Formula	Symmetry	Case	Functional	Remark	Result	measured
WPt2Cu	P4/mmm	(100) in-plane biaxial strain of -0.75%	r2SCAN+SOC	-	V/N 14 Å³ per atom	-
CoPt2Ni	P2/m	+2.4% biaxial strain in the (001) plane, other dimensions held	EAM (force field)	-	lowest q = 0 optical phonon frequency ν_opt (minus sign if imaginary) 74.96 cm-1	-
VMoNbC3	Imm2	-	PET-OMat-S (machine-learned potential)	-	lowest q = 0 optical phonon frequency ν_opt (minus sign if imaginary) 21.52 cm-1	-
YZn2Ge	P4/mmm	(001) in-plane biaxial strain of +0.8%	MN12-SX	-	density of states N(E) averaged over approximately EF ± 0.2 eV 0.260 states/eV per atom; mean carrier speed at the Fermi energy 10.55 10⁵ m/s	-
TiRh2Zn	Pmmm	-	r2SCAN-L	-	density of states N(E) averaged over approximately EF ± 0.2 eV 0.289 states/eV per atom; mean carrier speed at the Fermi energy 2.406 10⁵ m/s	-
Rh2In2Sn	P-3m1	+3% biaxial strain in the (0001) plane, other dimensions held	r2SCAN meta-GGA	-	density of states N(E) averaged over approximately EF ± 0.2 eV 0.466 states/eV per atom; strain energy 30.66 meV atom⁻¹; average in-plane stress (σxx + σyy)/2 (tensile > 0) 7.836 GPa	-
MgTi2Rh3	P4/mmm	-	PET-OMat-S (machine-learned potential)	-	C44 62.83 GPa; Poisson's ratio (Hill) 0.373; polycrystalline longitudinal sound velocity 4.952 km/s; aggregate shear-wave velocity VS 2.229 km/s; Debye temperature from elastic wave velocities 302.6 K	-
Pb2SSe	R-3m	-	DFT-LDA	doubtful: the gap is so narrow that the bands may be crossed or inverted	theoretical minimum direct band gap 0.043 eV	PbS0.5Se0.5 (alloy, Fm-3m): band gap = 0.33 eV (300 K)
RbNaAu4P2	I-4	-	evGW0@r2SCAN	-	theoretical band gap 0.7 eV	-
Cr6O	P-31m	-	HSE06 hybrid DFT	-	V/N 11 Å³ per atom	-
BaCaAs2	P-6m2	+2% [1-100] uniaxial strain, lateral dimensions fixed	SG4	-	lowest q = 0 optical phonon frequency ν_opt (minus sign if imaginary) 88.79 cm-1	-
MgCdZn2O4	Pmm2	-	r2SCAN meta-GGA	-	formation energy per atom -1.8 eV atom⁻¹	-
Y2NiCu	Amm2	same cell size and shape as La2NiCu	HSE06 hybrid DFT	-	theoretical band gap 0.0 eV	-
CeAgO	P4/nmm	-	r2SCAN meta-GGA	-	density of states N(E) averaged over approximately EF ± 0.2 eV 0.741 states/eV per atom; spin polarisation in the vicinity of the Fermi level 83.67 %; maximum local spin moment 0.799 μ_B	-
MoNb2Si2	P4/mbm	-	DFT (PBEsol)	-	bulk modulus 219 GPa	-
HfPt3S8	P-3m1	-	r2SCAN+rVV10	-	formation energy per atom -0.9 eV atom⁻¹	-